{"formula": "GaAlSi2As2", "sg": "P63mc", "xc": "r2SCAN+rVV10, without spin-orbit coupling, at 300 K", "density-of-states mass of the electrons [mₑ]": 2.03, "density-of-states mass of the holes [mₑ]": 1.02}
{"formula": "BeSiP2", "sg": "I-42d", "xc": "r2SCAN, at 300 K with vibrations", "volume at 300 K with vibrations by r2SCAN [Å³ per atom]": 16.84}
{"formula": "CsCdAs", "sg": "P63/mmc", "xc": "r2SCAN+rVV10", "volume [Å³ per atom]": 34.3}
{"formula": "MgGa2SnN4", "sg": "Pmn21", "xc": "r²SCAN", "net magnetic moment [μB per atom]": 0.00}
{"formula": "MgP4 (magnesium tetraphosphide)", "sg": "P21/c", "xc": "Boltzmann equation in the hybrid HSE06", "share of the lattice thermal conductivity that is tunnelling between modes at 300 K by the Boltzmann equation in HSE06 [%]": 2.00, "ratio of the best direction's lattice thermal conductivity to the worst's at 300 K by the Boltzmann equation in HSE06": 1.54, "lattice thermal conductivity in its worst direction at 300 K by the Boltzmann equation in HSE06 [W/(m K)]": 6.07, "mean width of the phonons, as a share of their frequency, in HSE06 at 300 K [%]": 1.0, "mean lattice thermal conductivity in HSE06 at 300 K [W/(m K)]": 7.77}
{"formula": "Li2Ti5Mo3O20", "sg": "Pnc2", "xc": "r2SCANh", "volume [Å³ per atom]": 10.5}
{"formula": "Na2CaNb4O8", "sg": "P2/c", "xc": "G0W0 from r2SCAN", "calculated least direct gap by G0W0, before the exciton [eV]": 2.46}
{"formula": "Th3P4", "sg": "I-43d", "xc": "HSE06", "net magnetic moment [μB per atom]": 0.00}
{"formula": "AlSbO4", "sg": "P-421m", "xc": "r2SCAN with independent particles and G0W0's gap, at long wavelengths", "long-wave birefringence by independent particles": 0.073, "long-wave refractive index by independent particles": 1.83}
{"formula": "TiMoSi4", "sg": "F222", "case": "spin-orbit: if heavy", "xc": "r²SCAN", "resistivity at 300 K of a square wire 8 nm wide in r2SCAN, with any correction for spin-orbit coupling [μΩ cm]": 41.3}
{"formula": "post-perovskite calcium stannate", "xc": "r²SCAN", "density [g/cm³]": 5.64, "energy above competing phases [meV/atom]": 33, "cohesive energy [eV/atom]": 5.24, "experimental value": "CaSnO3 (perovskite type, Pnma): density 5.572 g/cm³ (X-ray cell volume)"}
{"formula": "Sc2CuN", "sg": "P4/nmm", "xc": "r²SCAN", "formation energy [eV per atom]": -1.16}
{"formula": "Cd4BeTe5", "sg": "I-4", "xc": "full matrix elements in PBEsol, on HSE06's bands", "electron mobility from full matrix elements [cm²/(V s)]": 1000}
{"formula": "ZnBeSiO4", "sg": "R3", "xc": "r²SCAN", "formation energy [eV per atom]": -2.64}
{"formula": "Rb2Mo2O7 (rubidium dimolybdate)", "sg": "Cmce", "xc": "r²SCAN", "density [g/cm³]": 3.85, "cohesive energy [eV/atom]": 5.19}
{"formula": "Ag3B5O9", "sg": "P-6m2", "xc": "r²SCAN", "volume [Å³ per atom]": 14.1, "experimental value": "Ag3B5O9 (P212121): volume 10.33 Å³/atom (293 K, diffraction)"}
{"formula": "h-BTO", "xc": "r2SCANh", "formation energy [eV per atom]": -3.43, "experimental value": "BaTiO3 (P4mm): formation enthalpy -1660 kJ/mol (298 K, Barin's thermochemical tables)"}
{"formula": "Tl5SrTiNbSe8", "sg": "P21", "case": "(100) surface plane", "xc": "r2SCAN+rVV10", "surface energy [J/m²]": 0.22}
{"formula": "ScNbB2", "sg": "Amm2", "xc": "GGA-PBEsol", "volume [Å³ per atom]": 11.9}
{"formula": "K2ZnV2O7", "sg": "P-421m", "case": "temperature: 300", "xc": "Boltzmann equation in the hybrid HSE06", "mean lattice thermal conductivity in HSE06 at 300 K [W/(m K)]": 0.93, "lattice thermal conductivity in its worst direction at 300 K by the Boltzmann equation in HSE06 [W/(m K)]": 0.59, "ratio of the best direction's lattice thermal conductivity to the worst's at 300 K by the Boltzmann equation in HSE06": 1.89, "mean width of the phonons, as a share of their frequency, at 300 K by the Boltzmann equation in HSE06 [%]": 5.96, "share of the lattice thermal conductivity that is tunnelling between modes at 300 K by the Boltzmann equation in HSE06 [%]": 39.66}
{"formula": "MnNiSn", "sg": "F-43m", "case": "(210) surface", "xc": "r²SCAN", "work function [eV]": 4.35}
{"formula": "Sr3Al2O6 (tristrontium aluminate)", "sg": "R-3c", "case": "(01-12) surface plane", "xc": "r²SCAN", "surface energy [J/m²]": 1.21}
{"formula": "thoreaulite (SnTa2O6)", "xc": "r2SCAN with the gap of HSE06, with independent particles", "highest principal refractive index at 532 nm": 2.56}
{"formula": "LaSn6Ru3IrTe6", "sg": "R-3", "xc": "GGA-PBEsol", "bulk modulus [GPa]": 93}
{"formula": "NaMgScTeSe2", "sg": "R-3m", "xc": "the Bethe-Salpeter equation (on r2SCAN's bands)", "binding energy of the lowest singlet exciton by the Bethe-Salpeter equation [eV]": 0.167, "height of the lowest singlet exciton above the lowest triplet [meV]": 0.000, "separation of the lowest singlet from the first that isn't dark [meV]": 167}
{"formula": "Bi2Nb3Te5", "sg": "I-43m", "case": "temperature: 600, bands: hse06, carriers: electrons, doping: 19", "xc": "strained cells' stresses (r2SCAN+rVV10)", "longitudinal modulus, as AMSET was given it [GPa]": 184}
{"formula": "delafossite silver aluminate", "sg": "R-3m", "case": "temperature: 300", "xc": "r²SCAN", "lattice thermal conductivity along c at 300 K by the Boltzmann equation in r2SCAN [W/(m K)]": 37.98}
{"formula": "MgZr4N6", "sg": "C2/m", "case": "(111) surface plane", "xc": "r²SCAN", "surface energy [J/m²]": 1.42}
{"formula": "Zn3Be2S5", "sg": "I-4m2", "xc": "HSE06", "net magnetic moment [μB per atom]": 0.00}
{"formula": "As3Se2", "sg": "R-3m", "xc": "r²SCAN", "spin polarisation of the current, negative for the minority spin [%]": 0.00, "lowest plasma frequency of any direction [eV]": 4.41, "highest plasma frequency of any direction [eV]": 5.24, "resistivity times mean free path [10⁻¹⁶ Ω m²]": 14.4, "resistivity times mean free path, along the best axis [10⁻¹⁶ Ω m²]": 13.2, "resistivity times mean free path, along the worst axis [10⁻¹⁶ Ω m²]": 17.8}
{"formula": "Li2Ti3Pd2AuIn3", "sg": "P3m1", "case": "(0001) surface plane", "xc": "r²SCAN", "remark": "may be polar", "surface energy [J/m²]": 1.35}
{"formula": "IrSiTe", "sg": "P21/c", "xc": "HSEsol", "formation energy [eV per atom]": -0.69}